Calculated properties

Q: What does DFT (PBEsol) give for NbRuCo2 (P4/mmm)?
A: The volume per atom is 12 Å3/atom.

Task: estimate the GFN1-xTB (tight binding) result for BiTe (bismuth monotelluride) (R-3m, rhombohedral) (remark: doubtful: it relaxed to a cell whose proportions differ from the given one's by over 8%).
Answer: volume per atom 29 Å3/atom
As measured, BiTe (P-3m1) has a volume of 33.89 Å³/atom (diffraction).